First-principles data

Crystal & Symmetry & Case & Theory & Remark & Result \\
\hline
BaSrCoUO$_{6}$ & P$\bar{1}$, No. 2 & - & r²SCAN+U & - & OER overpotential 0.48 V; ΔG_O* − ΔG_OH* 1.70 eV; Gibbs free energy of OH adsorption 0.20 eV; abs(ΔG_O* − ΔG_OH* − 1.6 eV) 0.10 eV \\
calcite-type AlBO$_{3}$ & - & - & HSE06 & - & computed bandgap energy 7.94 eV \\
TaIrSn & P4$_{2}$/mmc, No. 131 & - & r2SCAN & - & theoretical density 13.71 g/cm³; E$_{hull}$ (compound itself excluded from the hull) 40 meV atom⁻¹; cohesive energy 6.69 eV per atom \\
Co$_{6}$InSnC$_{2}$ & Fm$\bar{3}$m, No. 225 & - & r2SCAN & - & enthalpy of formation 0.11 eV per atom \\
Ta$_{2}$Ir$_{8}$Si & P4/mmm, No. 123 & (112) surface plane & r2SCAN & - & specific surface energy 2.87 J/m² \\
Ga$_{2}$S$_{3}$ & P$\bar{3}$m1, No. 164 & (0001) surface plane & r²SCAN+rVV10 & about 1.6 eV more on a face of like energy & E$_{vac}$ − E$_{VBM}$ (semilocal DFT) 5.55 eV; χ (semilocal DFT) 3.54 eV \\
Ni$_{3}$BeAlSi & P3m1, No. 156 & - & r2SCAN & - & enthalpy of formation -0.53 eV per atom \\
YGe$_{6}$Te$_{2}$ & R$\bar{3}$m, No. 166 & - & r2SCAN & - & volume per atom 27.2 Å^3/atom \\
Mn$_{5}$O$_{8}$ & R$\bar{3}$m, No. 166 & - & r²SCAN+U & - & K$_{0}$ 160 GPa \\
BaRuSn & P4/nmm & - & r²SCAN+rVV10 & - & theoretical density 6.96 g/cm³; E$_{hull}$ (compound itself excluded from the hull) 206 meV atom⁻¹; cohesive energy 4.50 eV per atom; DOS at the Fermi level 0.27 per eV per atom \\
CaPbTe$_{2}$ & I4$_{1}$/amd, No. 141 & - & r²SCAN+rVV10 & - & K$_{0}$ 43 GPa \\
AuVO4 & C2/c & - & r²SCAN+U & - & volume per atom 15.4 Å^3/atom \\
SrCa$_{2}$(OH)F$_{5}$ & R$\bar{3}$m, No. 166 & - & a hybrid's calculation of manganese's light (HSE06 ΔSCF on r²SCAN+U's structure, scaled to measurement) & - & E$_{em}$(Mn²⁺) 2.44 eV \\
LiZnBeAlS4 & P21 & - & r2SCAN & - & computed E$_{g}$^dir 3.70 eV \\
Sc2Se3 & Ia-3 & - & r²SCAN+rVV10 & - & enthalpy of formation -1.91 eV per atom \\
Ta$_{9}$S$_{5}$ & P4/nmm, No. 129 & - & r2SCAN & - & net magnetic moment μ 0.00 μB per atom \\